DFT results

[GGA-PBE] cubic barium stannate (space group Pm3̄m): lattice constant a = 4.175 Å [experimental value: a = 4.11 Å (cubic)]
[HSE] BiO(IO₃) (bismuth oxyiodate) (space group Pca2₁), after r2SCAN+rVV10 structural relaxation: theoretical band gap = 3.53 eV [experimental value: optical gap 3.2 eV (powder, indirect, hydrothermal 24 h, 30 nm crystallites, diffuse reflectance Tauc plot)]
[HSEsol] L21 GaNi₂Ti: spin moment of Ni = 0.22 μB, spin moment of Ti = 0.17 μB
[RPBE] orthorhombic lanthanum ferrite (space group Pnma) (remark: in its own antiferromagnetic order): magnetic moment = 0.00 μB/atom [experimental value: saturation moment per atom 0.0088 μB (orthorhombic perovskite, single crystal, in a saturating field, weak ferromagnetic moment of canted antiferromagnet, bulk)]
[AM05] TiN (titanium nitride) (remark: the same as its TO mode, since it is a metal in this method): LO phonon at Γ = 537 cm⁻¹
[HISS] Cu4O3 (space group I41/amd), on the r2SCAN structure: theoretical least direct gap = 3.40 eV [experimental value: Cu4O3 (paramelaconite, I41/amd): smallest direct gap 1.37 eV (film, 300 K, UV-Vis-NIR transmission and reflectance)]
[rVV10] TaCl₃ (tantalum trichloride) (space group C2/m): spin moment of Ta = 0.00 μB
[r2SCAN0] MnPSe3 (space group R-3) (remark: in its own antiferromagnetic order): magnetic moment = 0.00 μB/atom
[BLYP] cubic europium(II) fluoride (remark: the same as its TO mode, since it is a metal in this method): LO phonon at Γ = 155 cm⁻¹ [experimental value: zone-centre LO phonon 347 cm⁻¹ (fluorite, 298 K)]
[r2SCAN0] spinel manganese ferrite: spin moment of Mn = 4.03 μB, spin moment of Fe = 4.10 μB [experimental value: ordered moment 4.6 μB (spinel, for Mn, 4.2 K, tetrahedral A site, neutron diffraction), ordered moment 3.78 μB (spinel, for Fe, 300 K, octahedral B site, neutron diffraction)]
[B3LYP] Ni₃TeO₆ (nickel orthotellurate) (space group R3): formation energy = -1.26 eV/atom [experimental value: formation enthalpy -1265 kJ/mol, or -1.311 eV/atom (powder, 298 K, transpiration vapour pressure)]
[HSE06, corrected for spin-orbit coupling] Tl₂Te (thallium(I) telluride) (space group C2/c): theoretical band gap = 0.74 eV
[revPBE+D3] In₂S₅Zn₂ (space group R3m): lattice constant a = 3.852 Å, lattice constant c = 45.189 Å [experimental value: a = 3.85, c = 46.27 Å (IIIa, 300 K)]
[rVV10] Fe3C-type Pd₃Si: volume = 15.2 Å³/atom
[PET-OMat, Reuss's bound at 300 K, on a structure that the potential relaxed and DFT didn't] YNi2B2C (space group I4/mmm): bulk modulus = 160 GPa [experimental value: bulk modulus 180 GPa (body-centred tetragonal borocarbide, single crystal, resonant ultrasound spectroscopy)]
[PBE+D3] Cs₂P₂Se₆Sn (space group P2₁/c): volume = 32.5 Å³/atom [experimental value: volume 32.97 Å³/atom (293 K, diffraction)]
[OFR2] Fe₂MnSi (space group Fm3̄m) (remark: in its own antiferromagnetic order): magnetic moment = 0.00 μB/atom [experimental value: saturation moment per atom 0.65 μB (magnetization)]
[MS2] CdI₆Tl₄ (space group P4/mnc): volume = 37.2 Å³/atom [experimental value: volume 37.12 Å³/atom (diffraction)]
[HSE06+D3] columbite nickel niobate (remark: D3 may have made this false): theoretical least direct gap = 4.51 eV [experimental value: band gap 2.2 eV (columbite-type orthorhombic)]
[r²SCAN] NaVSi2O6 (space group C2/c): cohesive energy = 6.03 eV per atom
[r²SCAN] chalcopyrite copper gallium telluride (space group I4̄2d): lattice constant a = 6.030 Å, lattice constant c = 12.014 Å [experimental value: a = 6.013, c = 11.93 Å (chalcopyrite, 298 K)]
[r²SCAN] spinel zinc gallate (remark: the highest of several): LO phonon at Γ = 669 cm⁻¹
[GGA-PBEsol] wurtzite zinc sulfide (space group P6₃mc) (remark: of the electrons alone, at long wavelengths): refractive index = 2.45, birefringence = 0.0256 [experimental value: ZnS (phase not stated): refractive index 2.356 (Ag-activated); ZnS (wurtzite, P63mc): size of the birefringence 0.004 (single crystal, at 1400 nm)]
[G0W0 from r2SCAN, plus r2SCAN's shift by spin-orbit coupling] AgBiP₂S₆ (space group P1̄), after r2SCAN+rVV10 structural relaxation: theoretical least direct gap = 1.95 eV [experimental value: band gap 1.7 eV (powder, 295 K, diffuse reflectance)]
[HSE] α-calcium silicon nitride: volume = 12.1 Å³/atom [experimental value: volume 12.11 Å³/atom (150 K, diffraction)]
[PBE0] Ba₂BiInSe₅ (space group Cmc2₁): volume = 30.9 Å³/atom [experimental value: volume 30.29 Å³/atom (293 K, diffraction)]
[r2SCANh, Reuss's bound, as under hydrostatic pressure] CoBr2 (space group P-3m1): bulk modulus = 11 GPa [experimental value: bulk modulus 24.9 GPa]
[CAM-B3LYP] gamma-copper(I) iodide, after r2SCAN+rVV10 structural relaxation: theoretical band gap = 5.46 eV [experimental value: band gap 2.95 eV (298 K)]
[AM05] chalcopyrite copper iron sulfide (remark: in its own antiferromagnetic order): magnetic moment = 0.00 μB/atom
[B3LYP] C15 Fe₂Lu (space group Fd3̄m): magnetic moment = 1.25 μB/atom [experimental value: saturation moment per atom 0.99 μB (C15)]
[B3LYP] Ca₂Ge (dicalcium germanide) (space group Pnma): lattice constant a = 7.793 Å, lattice constant b = 4.856 Å, lattice constant c = 9.091 Å [experimental value: a = 7.734, b = 4.834, c = 9.069 Å (diffraction, on the paper's own axes)]
[PBE+U] B1 samarium monotelluride, valence configuration includes 4f: theoretical least direct gap = 0.90 eV [experimental value: band gap 0.63 eV (cubic, 4f-5d transition)]